{"formula": "delafossite silver indium oxide", "xc": "vdW-DF3-opt2", "length of lattice vector a [Å]": 3.299, "length of lattice vector c [Å]": 18.960, "experimental value": "a = 3.276, c = 18.875 Å (3-layer polytype, powder X-ray diffraction)"}